1. GaSbO4 (gallium antimonate) in I41md: r2SCANh computed lowest direct bandgap 2.79 eV, computed energy gap including spin-orbit interaction 2.79 eV, mass density 6.65 g/cm3, formation energy ΔEcp relative to the most competing phases -106 meV/atom; vs measured: GaSbO4 (tetragonal, P42/mnm): density 6.54 g/cm³ (powder, experimental density)
2. AgScTe2 in P3m1: r2SCAN+rVV10 enthalpy of formation -0.88 eV atom⁻¹
3. BMg2Ni5Zn in I4/mmm: DFT (r2SCAN) mass density 6.65 g/cm3, formation energy ΔEcp relative to the most competing phases 67 meV/atom, cohesion energy 4.02 eV atom⁻¹, density of states at the Fermi energy 0.38 per eV per atom
4. N4Te3U5 in P4/mmm: DFT (PBE) enthalpy of formation -1.16 eV atom⁻¹
5. MnNY3 in Pm-3m: DFT (r2SCAN) net magnetization 0.99 μ_B/atom
6. CoMnO4Rb2 in I-4: DFT (r2SCAN) enthalpy of formation -1.68 eV atom⁻¹
7. Bi3PtRhSb in Cm: DFT (r2SCAN) atomic volume 25.3 Å^3/atom
8. Hf2S6Si in P-31m: hybrid DFT (HSE06) computed band gap 1.17 eV
9. CsGa2InRb in I4/mmm: hybrid DFT (HSE06) computed band gap 0.39 eV
10. Co2F5Li in I41/amd: r2SCAN+U net magnetization 0.00 μ_B/atom
11. CsKSe in P4/nmm: hybrid DFT (HSE06) computed band gap 2.76 eV
12. CrNi4Cu2Si in I4/mmm: DFT (PBE) enthalpy of formation -0.10 eV atom⁻¹
13. Pd2S6TeV3 in P-62m: DFT (r2SCAN) net magnetization 0.00 μ_B/atom
14. MnO6Sr2Zr in C2/m: DFT (r2SCAN) net magnetization 0.00 μ_B/atom
15. NaEuBO3 in C2/c: DFT (r2SCAN) (remark: the magnetic order is undecided) maximum magnetic moment on an individual atom 6.80 Bohr magnetons, magnetisation μ0M 1.12 T, lowest energy among non-FM spin configurations, referenced to FM 1 meV per magnetic atom
16. Ca2Te4Zr in Cmmm: r2SCAN+rVV10 net magnetization 0.00 μ_B/atom
17. Ag2CsS4Ta in I-42m: DD-r2SCANH with spin-orbit coupling excess of the smallest direct bandgap over the fundamental bandgap at the DD-r2SCANH level 0.00 eV
18. PdSiZr in Pnma: DFT (r2SCAN) atomic volume 16.4 Å^3/atom
19. Cs3CoS3 in Cmcm: DFT (PBEsol) net magnetization 0.00 μ_B/atom
20. Mn3S2Te in Cmcm: DFT (r2SCAN) maximum magnetic moment on an individual atom 4.31 Bohr magnetons, magnetisation μ0M 0.00 T, lowest energy among non-FM spin configurations, referenced to FM -189 meV per magnetic atom
21. double perovskite MgO6Pb2Te in R-3: DFT (r2SCAN) r2SCAN-calculated ε_inf 5.06
22. Rb2CrCl4 (rubidium tetrachlorochromate(II)) in I4/mmm: r2SCAN+rVV10 maximum magnetic moment on an individual atom 3.35 Bohr magnetons, magnetisation μ0M 0.00 T, lowest energy among non-FM spin configurations, referenced to FM 0.0 meV per magnetic atom; vs measured: ordered moment 3.8 μB (K2NiF4 type, for Cr, 4.3 K, neutron scattering); Rb2CrCl4 (phase not stated): saturation magnetisation 0.227 T
23. B1 lanthanum arsenide: DFT (r2SCAN) mass density 5.96 g/cm3, formation energy ΔEcp relative to the most competing phases -270 meV/atom, cohesion energy 5.24 eV atom⁻¹; vs measured: cohesive energy 1039 kJ/mol (heats of formation)
24. Hg6Si2Sm7 in P2/m: DFT (r2SCAN) enthalpy of formation -0.59 eV atom⁻¹
25. CrO6Sb3 in R3m: r2SCAN+U computed band gap 2.23 eV
26. HfNaNbO6Sr in F-43m: DFT (r2SCAN) net magnetization 0.00 μ_B/atom
27. Br4ClCsSr2 in I4/mcm: a fit to the RPA's screening (on r2SCAN's bands) inverse screening radius 1.23 Å⁻¹
28. AlCu2ITe2 in I-4m2: r2SCANh atomic volume 27.5 Å^3/atom
29. CsMnF6 in Pa-3: r2SCAN+U enthalpy of formation -2.40 eV atom⁻¹
30. AgAlF6Tl2 in Fm-3m: PBE0 enthalpy of formation -2.50 eV atom⁻¹
31. OsSbTe in P21/c, no spin: DFT (PBE) enthalpy of formation -0.06 eV atom⁻¹
32. Cl8Na2Ti3 in R3m: DFT (r2SCAN) atomic volume 21.9 Å^3/atom; vs measured: volume 22.04 Å³/atom (diffraction)